orthorhombic ordered Cd₀.₇₅Hg₀.₂₅Se (Pmm2, orthorhombic) by r2SCAN -> harmonic average of the effective mass of holes over crystal directions 0.151 m_e
orthorhombic CaB₂O₄ (Cccm, orthorhombic) by LAK -> mean atomic volume 10 Å3/atom [measured: CaB2O4 (Pccn): volume 10.35 Å³/atom (diffraction)]